* SnOS [P213]: MACE-MPA-0 (machine-learned potential) K_0 88 GPa
* TaNb3C4 [Pm-3m, #221]: r2SCAN DOS within ~0.2 eV of E_F 0.340 states/eV per atom
* stishovite (silicon dioxide) [P42/mnm, #136]: PBE theoretical bandgap 5.25 eV; vs measured: optical gap 8.75 eV (single crystal, 290 K, optical absorption threshold)
* La2FeP2Se [P-6m2, #187]: LDA (remark: doubtful: it includes the strain energy of another functional's geometry) ΔE_f -0.65 eV atom⁻¹